DFT results

Compound, Space group, System, Theory, Remark, Result, measured
AgNi2Sn, Pmm2, -, PBE, -, density of states within about 0.4 eV of the Fermi level 0.647 states/eV per atom, -
W, -, -, r2SCAN, -, "density of states within about 0.4 eV of the Fermi level 0.418 states/eV per atom; Drude plasma energy (mean over directions) 7.697 eV; resistivity times mean free path, ρλ (mean over directions) 8.584 10⁻¹⁶ Ω m²", "plasma energy = 7 eV (infrared surface-wave interferometry); W (Im-3m): product of resistivity and mean free path = 10.1 10⁻¹⁶ Ω m² (film, by Fuchs' model, Fuchs-Sondheimer fit of resistivity against thickness)"
monoclinic TiNbRe2, C2/m, -, PBEsol, -, density of states within about 0.4 eV of the Fermi level 0.617 states/eV per atom, -
rhombohedral La2CF, R-3m, -, PBEsol, -, density of states within about 0.4 eV of the Fermi level 0.344 states/eV per atom, -
4H-Ag, -, -, PBE, -, density of states within about 0.4 eV of the Fermi level 0.268 states/eV per atom, -
orthorhombic La6LuSc, Pmm2, (1+1) SL, r2SCAN, -, density of states within about 0.4 eV of the Fermi level 1.565 states/eV per atom, -
trigonal ordered Ta0.5Nb0.5C, P321, -, PBE, -, density of states within about 0.4 eV of the Fermi level 0.562 states/eV per atom, -
orthorhombic Mo2NiAg, Pmm2, -, PW91, -, density of states within about 0.4 eV of the Fermi level 0.836 states/eV per atom, -
monoclinic HfTiZr2N4, Cm, (1+1) SL, PBEsol, -, density of states within about 0.4 eV of the Fermi level 0.376 states/eV per atom, -
hexagonal close-packed Cd, -, -, PBE, -, "density of states within about 0.4 eV of the Fermi level 0.289 states/eV per atom; Drude plasma energy (mean over directions) 7.896 eV; Drude plasma energy (in the basal plane) 7.743 eV; Drude plasma energy (along c) 8.193 eV; resistivity times mean free path, ρλ (mean over directions) 11.33 10⁻¹⁶ Ω m²; resistivity times mean free path, ρλ (along c) 11.38 10⁻¹⁶ Ω m²", -
cubic AgLi2Sb, Fm-3m, -, PBEsol, doubtful: the cell's symmetry or starting geometry may have kept it from a lower structure, density of states within about 0.4 eV of the Fermi level 0.243 states/eV per atom, -
NbCr2RuN2, P4mm, -, r2SCAN, doubtful, density of states within about 0.4 eV of the Fermi level 0.563 states/eV per atom; spin polarisation near the Fermi level 50.11 %; largest spin moment on one atom 1.449 μB, -
monoclinic PtPdTe2SeS, Pm, (1+1) SL, LDA, -, density of states within about 0.4 eV of the Fermi level 0.371 states/eV per atom, -
orthorhombic Ta2Mo, Fmmm, -, RPBE, -, density of states within about 0.4 eV of the Fermi level 0.914 states/eV per atom, -
Li2VS2, Fmm2, -, PBEsol, -, density of states within about 0.4 eV of the Fermi level 0.510 states/eV per atom; spin polarisation near the Fermi level 25.78 %; largest spin moment on one atom 1.507 μB, -
CuRh, R-3m, 2 + 2 superlattice, PBEsol, -, "density of states within about 0.4 eV of the Fermi level 0.964 states/eV per atom; Drude plasma energy (mean over directions) 6.462 eV; Drude plasma energy (in the basal plane) 6.675 eV; Drude plasma energy (along c) 6.012 eV; resistivity times mean free path, ρλ (mean over directions) 6.195 10⁻¹⁶ Ω m²; resistivity times mean free path, ρλ (in the basal plane) 5.632 10⁻¹⁶ Ω m²", -